C8H8N4O2S (Cc): calculated and measured properties

Volume. Measurements give 11.03 Å³/atom (293 K, diffraction). Calculations give 10.02 Å³/atom with r2SCAN+rVV10.